Relaxed structures from a DFT study of Co on Ti's site in SrTiO3 (Pm-3m)

They can include metastable forms and reference structures, such as a clean host or a free molecule. Learned potentials proposed many of the starting structures, and made any amorphous part.

A periodic cell (CoO36Sr12Ti11, charge +3, net moment 6 μB), relaxed in HSE06 with forces of up to 0.11 eV/Å left:
60
Lattice="3.9067 7.8133 3.9067 3.9067 3.9067 -7.8133 -3.9067 7.8133 -3.9067" pbc="T T T"
Ti 1.945 9.601 -9.736
O 1.926 11.787 -9.711
O 0.847 12.526 -9.706
O 1.947 9.79 -7.863
O 2.114 5.852 -7.761
O 1.955 13.871 -7.836
Sr 3.959 15.649 -7.74
Sr -0.168 11.599 -7.603
O 1.878 11.776 -5.966
O 1.994 15.591 -5.979
Ti 1.745 5.88 -5.852
O -0.007 5.976 -5.861
O 2.112 7.814 -5.884
O 5.532 7.886 -5.918
O 0.005 9.713 -5.864
O 3.88 9.947 -5.884
O 3.91 17.601 -5.89
Ti -2.032 9.71 -5.772
Ti 1.935 9.76 -5.847
Ti 5.751 9.758 -5.837
O 3.938 13.632 -5.8
Ti 5.831 13.604 -5.834
Ti 1.918 13.665 -5.747
O 2.096 5.877 -3.998
Sr 0.007 11.743 -3.958
O 1.96 17.542 -3.955
Sr 0.016 3.863 -3.869
O -2.007 5.924 -3.903
Sr 0.035 7.858 -3.91
O -1.962 9.805 -3.912
O 1.961 9.833 -3.938
O 5.833 9.803 -3.948
Sr 3.858 11.698 -3.9
O 1.948 13.69 -3.91
Sr 3.832 15.656 -3.885
Sr 3.859 7.88 -3.824
O 0.004 1.985 -1.984
O 1.921 3.947 -1.986
O -0.051 5.954 -2.03
O 1.917 7.868 -2.004
O 3.916 9.744 -1.96
O 0.059 9.91 -1.96
Co -1.684 10.074 -1.962
O 5.832 11.743 -1.965
O -0.034 13.564 -1.978
O 1.873 15.627 -1.965
Ti 1.953 5.876 -1.924
O 3.888 5.905 -1.918
Ti 2.038 9.776 -1.919
Ti 5.897 9.823 -1.933
O 2.057 11.767 -1.927
Ti 1.833 13.645 -1.887
Sr -0.012 3.941 -0.068
O 1.903 5.919 -0.047
Sr 3.889 7.825 0.006
O 1.954 9.78 0.004
Sr 0.068 7.808 0.054
O 2.012 7.83 1.925
O 1.942 11.712 1.94
Sr 3.774 7.706 3.764

A periodic cell (CoO36Sr12Ti11, charge +2, net moment 7 μB), relaxed in HSE06 with forces of up to 0.28 eV/Å left:
60
Lattice="3.9067 7.8133 3.9067 3.9067 3.9067 -7.8133 -3.9067 7.8133 -3.9067" pbc="T T T"
O 1.941 11.687 -9.777
O 1.888 13.727 -7.876
O 2.009 5.864 -7.795
Sr -0.007 7.832 -7.81
O -1.937 9.756 -7.801
O 1.928 9.752 -7.825
Sr 0.025 11.7 -7.791
Sr 3.915 11.733 -7.801
Ti 1.835 5.856 -5.884
O 3.938 5.854 -5.868
O 1.933 7.817 -5.86
Ti -1.969 9.779 -5.92
O 3.898 9.773 -5.866
Ti 5.825 9.888 -5.867
O 1.941 11.738 -5.903
O 3.903 13.674 -5.866
O 1.93 15.621 -5.853
O 3.889 17.553 -5.88
O -1.948 7.823 -5.805
O -0.024 9.784 -5.805
Ti 1.948 9.752 -5.844
O 5.852 11.707 -5.844
Ti 1.977 13.686 -5.791
Sr 0.008 3.915 -3.915
O 2.046 5.841 -3.949
Sr -3.894 7.829 -3.903
Sr 0.011 7.819 -3.909
Sr 3.887 7.822 -3.874
O 5.857 9.67 -3.948
O 1.952 9.778 -3.906
Sr 0.038 11.718 -3.929
Sr 3.879 11.731 -3.905
O 1.966 13.672 -3.915
O -2.083 9.852 -3.804
O 1.935 3.904 -1.971
O -0.007 5.847 -1.988
Ti 2 5.848 -1.952
O 1.939 7.801 -1.955
O -0.033 9.723 -1.958
O 3.892 9.762 -1.951
Ti 5.93 9.763 -1.982
O -1.944 11.675 -1.958
O 1.922 11.709 -1.955
O 5.85 11.687 -2.001
O 0 13.69 -1.969
Ti -1.905 5.902 -1.934
O 3.894 5.856 -1.921
Co -1.805 9.704 -1.923
Ti 2.049 9.768 -1.949
Ti 1.875 13.677 -1.902
O 3.91 13.658 -1.95
Sr -0.03 3.95 -0.031
O 1.938 5.8 0.019
Sr 3.922 7.827 -0.014
O 1.937 9.754 0.001
Sr 0.044 11.721 0.034
O 1.939 13.643 -0.011
Ti 1.969 9.836 1.936
O 3.901 9.752 1.924
O 1.956 11.701 1.952

A periodic cell (CoO36Sr12Ti11, charge +1, net moment 6 μB), relaxed in HSE06 with forces of up to 0.20 eV/Å left:
60
Lattice="3.9067 7.8133 3.9067 3.9067 3.9067 -7.8133 -3.9067 7.8133 -3.9067" pbc="T T T"
O 1.957 7.822 -9.761
O 0.015 9.755 -9.763
Ti 1.926 9.755 -9.791
Sr 3.852 7.852 -7.867
O 1.955 5.867 -7.81
O -1.932 9.792 -7.807
O 1.963 9.804 -7.815
Sr 0.007 11.71 -7.799
Sr 3.888 11.736 -7.83
Sr 3.896 15.606 -7.822
O 1.969 13.672 -7.728
Ti -1.983 9.758 -5.973
O 2.047 3.938 -5.879
Ti 1.839 5.851 -5.889
O 5.791 7.749 -5.927
O 0.031 9.716 -5.869
Ti 1.926 9.779 -5.861
O 3.925 9.789 -5.866
Ti 5.805 9.779 -5.914
Ti 1.947 13.676 -5.891
O 0.006 5.889 -5.846
O 3.889 5.857 -5.838
O -1.976 7.845 -5.765
O 2.067 7.776 -5.843
O 1.956 11.71 -5.806
O -0.002 13.657 -5.831
O 3.919 13.667 -5.83
O 1.962 15.639 -5.822
Sr 7.761 11.68 -3.956
O -1.943 5.847 -3.892
O 1.937 5.811 -3.876
Sr 0.01 7.803 -3.9
Sr 3.893 7.829 -3.882
O 1.991 9.748 -3.909
O 5.867 9.721 -3.91
O -1.938 9.765 -3.925
Sr 0.02 11.738 -3.923
Sr 3.871 11.717 -3.933
O 1.954 13.714 -3.857
Sr 3.897 15.62 -3.948
O 0.003 1.963 -1.959
Ti 1.952 5.873 -1.979
O 2.004 7.803 -1.951
O -2.02 7.884 -2.021
Ti 5.844 9.748 -2.019
Ti 1.923 9.77 -1.959
Ti 1.887 13.655 -1.967
O 0 5.897 -1.937
Co -1.894 9.775 -1.894
O 0.085 9.768 -1.946
O 3.957 9.806 -1.945
O 1.993 11.732 -1.948
O -0.003 13.626 -1.94
O 1.97 3.868 -1.842
O 1.954 5.88 0.019
Sr 3.878 7.81 -0.037
O 1.975 9.762 0.013
Sr 3.864 11.715 -0.01
Ti 1.94 9.761 1.941
O 1.97 7.801 1.968

A periodic cell (CoO36Sr12Ti11, net moment 5 μB), relaxed in HSE06 with forces of up to 0.13 eV/Å left:
60
Lattice="3.9067 7.8133 3.9067 3.9067 3.9067 -7.8133 -3.9067 7.8133 -3.9067" pbc="T T T"
O 1.942 7.82 -9.755
O 0.007 9.796 -9.762
Ti 1.931 9.77 -9.775
Co 1.954 13.675 -9.713
O 1.951 5.865 -7.814
Sr 3.871 7.83 -7.818
O 1.964 9.817 -7.827
Sr 0.025 11.738 -7.84
Sr 3.89 11.73 -7.818
O 1.946 13.673 -7.739
Ti -1.951 9.774 -5.969
Ti 2.001 5.844 -5.875
O 1.935 7.82 -5.859
O 3.912 9.745 -5.862
O 0.007 9.779 -5.884
Ti 1.948 9.765 -5.851
Ti 1.955 13.675 -5.878
O -0.027 5.888 -5.848
O 3.838 5.854 -5.823
O -1.967 7.855 -5.756
O 1.969 11.721 -5.811
O 5.858 11.711 -5.84
O -0.01 13.656 -5.832
O 3.917 13.671 -5.844
O 1.972 15.634 -5.83
O 1.954 1.973 -3.901
O 1.929 5.812 -3.88
Sr 0.025 7.793 -3.909
Sr 3.899 7.799 -3.929
O 5.865 9.712 -3.917
O -1.947 9.768 -3.919
O 1.964 9.753 -3.914
Sr 0.035 11.741 -3.906
Sr 3.901 11.725 -3.917
Sr 7.79 11.7 -3.917
O 1.948 13.721 -3.871
Sr 3.928 15.609 -3.923
Ti 1.944 5.872 -1.964
O 1.976 7.796 -1.959
O -1.95 7.857 -2.024
O 3.933 9.746 -1.955
Ti 1.904 9.764 -1.954
Ti 5.822 9.753 -2.017
O -1.953 11.675 -2.029
O 1.982 11.722 -1.958
O 5.827 11.711 -1.982
O -0.014 13.659 -1.952
Ti 1.982 13.662 -1.952
O -0.001 5.864 -1.949
O 0.07 9.765 -1.928
O 1.95 3.88 -1.846
O 1.942 5.891 0.009
Sr 3.893 7.801 -0.023
O 1.977 9.761 0.008
Sr -0.003 11.706 -0.013
Sr 3.885 11.729 -0.024
O 1.945 13.647 0.007
Ti 1.958 5.858 1.907
Ti 1.961 9.764 1.947
O 3.9 9.775 1.947

A periodic cell (CoO36Sr12Ti11, charge -2, net moment 3 μB), relaxed in HSE06:
60
Lattice="3.9067 7.8133 3.9067 3.9067 3.9067 -7.8133 -3.9067 7.8133 -3.9067" pbc="T T T"
O -0.004 9.924 -9.74
Sr 0.01 7.811 -7.819
Sr 3.923 7.795 -7.79
O 1.99 9.748 -7.803
Sr 0.021 11.726 -7.832
Sr 3.902 15.632 -7.814
O 1.911 13.667 -7.722
O 3.812 5.682 -5.888
Ti 1.998 5.843 -5.854
O 5.675 7.921 -5.854
O 0.013 9.6 -5.91
Ti 5.864 9.738 -5.852
Ti 1.966 9.759 -5.865
O 3.905 13.501 -5.88
Ti 1.95 13.66 -5.901
O 5.684 15.603 -5.863
O -0.025 6.057 -5.822
O 2.124 7.83 -5.848
Ti -1.941 9.78 -5.818
O 3.895 9.982 -5.842
O 1.765 11.716 -5.835
O 2.124 15.631 -5.842
O -1.908 9.781 -3.995
Sr 0.002 3.905 -3.9
O 1.964 5.875 -3.897
Sr -3.891 7.812 -3.907
Sr -0.014 7.841 -3.895
Sr 3.93 7.793 -3.913
O 1.952 9.759 -3.913
O 5.892 9.802 -3.898
Sr -0.011 11.715 -3.885
Sr 3.915 11.723 -3.912
O 1.983 13.67 -3.882
O 5.81 13.688 -3.904
O 2.145 3.918 -1.975
O 0.014 5.655 -1.969
Ti -1.946 5.894 -1.962
O -1.767 7.715 -1.956
O 1.79 7.803 -1.963
O 3.932 9.58 -1.985
Co -1.95 9.771 -1.952
Ti 1.918 9.785 -1.957
O 2.158 11.723 -1.959
O 0.002 13.524 -1.978
Ti 1.984 13.686 -1.973
O 1.783 15.628 -1.966
O 0.002 2.136 -1.93
Ti 1.954 5.871 -1.947
O 3.896 6.033 -1.897
Ti 5.841 9.754 -1.933
O 0.1 9.952 -1.923
O 5.659 11.727 -1.944
O 1.919 5.888 -0.007
Sr -0.007 7.839 -0.023
Sr 3.905 7.822 0.01
O 2.006 9.765 0.003
O 5.834 9.779 -0.019
O 1.92 13.646 -0.003
O 2.132 7.849 1.962
Ti 1.958 9.768 1.955

A periodic cell (CoO36Sr12Ti11, charge +3, net moment 2 μB), relaxed in DD-RSH-CAM with forces of up to 0.15 eV/Å left:
60
Lattice="3.9067 7.8133 3.9067 3.9067 3.9067 -7.8133 -3.9067 7.8133 -3.9067" pbc="T T T"
Ti 1.928 9.6 -9.779
O -0.001 9.808 -9.802
O 1.93 11.785 -9.695
O 0.867 12.521 -9.695
O 1.941 9.777 -7.853
O 2.116 5.867 -7.748
O 2.019 13.961 -7.718
Sr -0.164 11.589 -7.594
O 1.941 3.956 -5.872
Ti 1.726 5.903 -5.864
O -0.019 5.98 -5.876
O 2.107 7.806 -5.868
O 5.55 7.884 -5.93
O 0.014 9.708 -5.868
Ti 1.938 9.73 -5.876
O 3.881 9.925 -5.887
O 1.888 11.742 -5.921
Ti 1.917 13.578 -5.886
O 5.841 15.617 -5.873
Ti -2.027 9.715 -5.752
Ti 5.754 9.751 -5.848
O 3.943 13.633 -5.767
Ti 5.832 13.606 -5.843
O 1.966 15.651 -5.829
O 2.071 5.88 -3.999
Sr 0.008 11.745 -3.967
O 1.96 17.523 -3.973
O -1.991 5.921 -3.891
Sr 0.018 7.856 -3.909
O 5.834 9.742 -3.913
O -1.95 9.809 -3.921
O 1.972 9.812 -3.932
Sr 3.834 11.707 -3.931
O 1.923 13.708 -3.91
Sr 3.838 15.654 -3.891
Sr 3.867 7.871 -3.833
O 0.005 1.982 -1.971
O 1.919 3.938 -1.994
O -0.045 5.939 -2.008
O 1.944 7.852 -2.002
Ti 2.026 9.779 -1.955
O 3.914 9.783 -1.963
O 0.071 9.868 -1.958
O -0.043 13.584 -1.962
Ti 1.831 13.661 -1.972
Ti 1.948 5.883 -1.934
O 3.891 5.874 -1.944
Ti 5.884 9.931 -1.948
Co -1.677 10.074 -1.941
O 2.029 11.769 -1.929
O 1.869 15.631 -1.945
Sr -0.01 3.952 -0.081
O 1.917 5.918 -0.042
Sr 0.072 7.813 0.03
Sr 3.858 7.829 0.012
O 1.953 9.762 0.021
Sr 0.083 11.726 0.026
Sr 3.89 11.677 0.032
O 1.994 7.819 1.961
Sr 3.8 7.712 3.75

A periodic cell (CoO36Sr12Ti11, charge +2, net moment 3 μB), relaxed in DD-RSH-CAM with forces of up to 0.17 eV/Å left:
60
Lattice="3.9067 7.8133 3.9067 3.9067 3.9067 -7.8133 -3.9067 7.8133 -3.9067" pbc="T T T"
O 1.909 11.683 -9.765
O 1.903 15.52 -9.773
Ti 1.98 9.818 -9.738
O 2.077 13.745 -7.961
Sr -0.041 7.841 -7.793
O 1.943 9.737 -7.8
O -1.939 9.767 -7.82
Sr -0.007 11.696 -7.759
Sr 3.9 11.725 -7.79
Sr 3.935 15.658 -7.763
O 2.047 3.95 -5.878
Ti 1.803 5.87 -5.86
Ti 1.931 9.768 -5.857
Ti 5.826 9.901 -5.852
O 1.951 11.708 -5.897
O 0.01 13.64 -5.936
O 3.9 13.675 -5.869
O 1.938 15.627 -5.867
O 3.908 17.537 -5.867
O 3.826 5.796 -5.824
O 2.036 7.774 -5.849
O 0.015 9.733 -5.849
Ti -1.974 9.776 -5.831
O 3.902 9.792 -5.816
Ti 1.969 13.692 -5.822
Ti 5.842 13.75 -5.831
Sr 0.032 11.765 -3.954
O 1.927 13.663 -3.965
Sr 0.019 3.912 -3.858
O -1.943 5.86 -3.918
O 1.867 5.867 -3.885
Sr -0.025 7.792 -3.915
O -1.991 9.747 -3.891
O 1.885 9.748 -3.862
O 5.876 9.722 -3.922
Sr 3.879 11.753 -3.912
O 5.834 13.683 -3.927
Sr 3.876 7.837 -3.835
O 0.093 9.755 -2.098
O 1.958 3.886 -1.962
Ti 1.968 5.873 -1.972
Co -1.955 9.676 -1.994
O 3.944 9.807 -1.964
O 1.995 11.73 -1.962
O 3.886 13.693 -1.985
O 1.934 15.611 -1.965
O -0.007 5.869 -1.909
O 2.029 7.785 -1.891
Ti 2.103 9.796 -1.903
Ti 5.936 9.758 -1.944
O -0.002 13.644 -1.941
Ti 1.883 13.666 -1.899
Sr -0.042 3.958 -0.057
Sr 3.942 7.826 0.023
O 1.892 9.786 -0.032
O 1.958 5.741 0.058
O 1.957 7.805 1.933
O 3.891 9.768 1.93
O 1.961 11.714 1.94
Sr 3.912 7.825 3.873

A periodic cell (CoO36Sr12Ti11, charge +2, net moment 7 μB), relaxed in DD-RSH-CAM with forces of up to 0.19 eV/Å left:
60
Lattice="3.9067 7.8133 3.9067 3.9067 3.9067 -7.8133 -3.9067 7.8133 -3.9067" pbc="T T T"
O 1.894 11.635 -9.768
Co 1.932 13.584 -9.782
Ti 1.968 9.804 -9.742
O 2.067 13.76 -7.931
Sr -0.026 7.834 -7.793
O 1.947 9.716 -7.804
O -1.937 9.768 -7.829
Sr 3.901 11.716 -7.792
Sr 3.945 15.662 -7.757
Sr -0.016 11.679 -7.74
O 2.057 3.939 -5.874
Ti 1.808 5.861 -5.861
O 5.794 7.791 -5.873
O 0.014 9.727 -5.866
Ti 1.939 9.775 -5.862
Ti 5.819 9.889 -5.857
O 1.936 11.717 -5.901
O 0.008 13.652 -5.93
O 3.901 13.67 -5.862
O 1.927 15.63 -5.862
O 3.898 17.51 -5.869
O 3.865 5.816 -5.844
O 2.056 7.768 -5.844
Ti -1.959 9.78 -5.832
O 3.894 9.828 -5.83
Ti 1.966 13.697 -5.816
Ti 5.85 13.732 -5.827
Sr 0.028 11.765 -3.959
Sr 0.016 3.908 -3.857
O 1.881 5.857 -3.896
Sr -0.015 7.791 -3.925
O 1.887 9.747 -3.876
O 5.867 9.727 -3.935
O -1.924 9.785 -3.876
Sr 3.877 11.747 -3.916
O 1.927 13.671 -3.95
O 5.843 13.671 -3.925
Sr 3.872 7.847 -3.838
O 1.968 3.884 -1.966
Ti 1.967 5.88 -1.976
O 0.031 9.748 -1.984
O 3.929 9.807 -1.961
O 1.968 11.727 -1.98
O 3.896 13.681 -1.985
O -0.003 5.849 -1.921
O 2.007 7.79 -1.913
Ti 2.093 9.803 -1.926
Ti 5.931 9.755 -1.943
O 0.003 13.671 -1.944
Ti 1.882 13.673 -1.901
O 1.942 15.619 -1.948
Sr -0.049 3.96 -0.068
O 1.96 5.759 0.043
Sr 3.937 7.835 0.022
O 1.901 9.78 -0.041
O 1.97 13.652 -0.014
O 1.964 7.811 1.924
O 3.909 9.763 1.946
O 1.968 11.686 1.935
Sr 3.899 7.809 3.873

A periodic cell (CoO36Sr12Ti11, charge +1, net moment 2 μB), relaxed in DD-RSH-CAM with forces of up to 0.15 eV/Å left:
60
Lattice="3.9067 7.8133 3.9067 3.9067 3.9067 -7.8133 -3.9067 7.8133 -3.9067" pbc="T T T"
O 1.944 7.814 -9.752
O -0.002 9.798 -9.771
Co 2.045 13.68 -9.659
Sr 3.829 7.886 -7.874
O 2.056 5.866 -7.777
O -1.935 9.781 -7.816
O 1.969 9.802 -7.831
Sr 0.027 11.684 -7.803
Sr 3.908 11.721 -7.8
Sr 3.916 15.621 -7.792
O 1.968 13.677 -7.729
Ti -1.978 9.768 -5.991
Ti 1.819 5.853 -5.886
O 1.931 7.822 -5.866
O 3.921 9.742 -5.868
Ti 5.818 9.732 -5.896
O 0.005 9.784 -5.861
Ti 1.926 9.756 -5.852
Ti 1.964 13.679 -5.865
O -0.005 5.887 -5.838
O -1.964 7.863 -5.753
O 1.973 11.717 -5.818
O 5.86 11.713 -5.835
O 0.002 13.654 -5.803
O 3.931 13.669 -5.79
O 1.969 15.629 -5.828
O 3.88 5.855 -5.746
Sr 7.739 11.645 -3.956
Sr 3.906 15.637 -3.962
O 2.061 5.817 -3.941
Sr 0.016 7.808 -3.891
Sr 3.89 7.849 -3.884
O 5.859 9.713 -3.92
O -2.032 9.766 -3.898
O 1.981 9.761 -3.913
Sr 0.038 11.738 -3.917
Sr 3.873 11.701 -3.943
O 1.957 13.714 -3.86
Ti -1.962 5.895 -1.98
O 0.014 5.852 -2.012
O 1.982 7.792 -1.977
O -1.937 7.853 -2.01
O 3.923 9.744 -1.951
Ti 1.93 9.766 -1.96
Ti 5.839 9.77 -2.012
O -1.94 11.685 -2.033
O 5.815 11.71 -1.996
O 0 13.67 -1.957
Ti 1.893 13.659 -1.96
O 1.953 3.879 -1.869
Ti 1.978 5.867 -1.942
O 0.084 9.764 -1.949
O 1.987 11.729 -1.95
O 1.931 5.894 -0.004
Sr 3.883 7.804 -0.031
O 1.96 9.754 0.014
Sr 3.858 11.715 -0.009
O 1.936 13.65 -0.003
Ti 1.963 9.761 1.926
O 3.902 9.776 1.899

A periodic cell (CoO36Sr12Ti11, net moment 1 μB), relaxed in DD-RSH-CAM with forces of up to 0.16 eV/Å left:
60
Lattice="3.9067 7.8133 3.9067 3.9067 3.9067 -7.8133 -3.9067 7.8133 -3.9067" pbc="T T T"
O 1.937 7.83 -9.767
Ti 1.948 9.735 -9.759
O -0.009 9.779 -9.76
O 1.952 11.754 -9.766
Co 1.946 13.672 -9.768
O 1.936 15.591 -9.772
Sr 3.854 11.752 -7.853
Sr 3.852 15.584 -7.854
Sr -0.002 7.814 -7.806
O 1.945 9.773 -7.818
Sr 0.04 11.756 -7.844
O 1.941 13.675 -7.847
O 3.917 5.843 -5.868
Ti 1.951 5.868 -5.854
O 1.952 7.807 -5.868
Ti -1.947 9.771 -5.877
O -0.013 9.756 -5.865
Ti 1.958 9.766 -5.855
O 3.895 9.762 -5.851
O 1.945 11.721 -5.867
O 5.855 11.703 -5.863
O 3.901 13.667 -5.866
Ti 5.856 13.67 -5.858
O 1.95 15.627 -5.864
Ti 1.942 13.667 -5.834
O 1.952 5.86 -3.911
Sr -0.04 7.844 -3.873
Sr 3.94 7.783 -3.937
Sr -3.861 7.85 -3.866
O -1.96 9.764 -3.883
O 1.935 9.764 -3.907
O 5.852 9.759 -3.906
Sr -0.048 11.681 -3.872
Sr 3.903 11.717 -3.902
O 1.952 13.678 -3.924
O 5.843 13.669 -3.911
O 1.943 3.904 -1.952
O -0.01 5.86 -1.967
Ti 1.945 5.86 -1.954
O 3.9 5.867 -1.954
Ti 1.956 9.758 -1.955
O 3.888 9.765 -1.957
Ti 5.863 9.769 -1.965
O 1.949 11.721 -1.959
O 5.842 11.715 -1.951
O -0.014 13.659 -1.965
O 3.9 13.672 -1.953
O 1.936 15.622 -1.954
O 1.934 7.816 -1.949
O -0.037 9.78 -1.95
Ti 1.952 13.669 -1.934
Sr 0.042 3.875 0.039
O 1.943 5.85 -0.001
Sr 3.902 7.811 -0.002
O 1.95 9.768 0.001
O 5.842 9.759 0.012
Sr 3.907 11.719 -0.001
O 1.941 13.679 -0.005
Ti 1.957 5.885 1.95
O 3.891 9.771 1.955
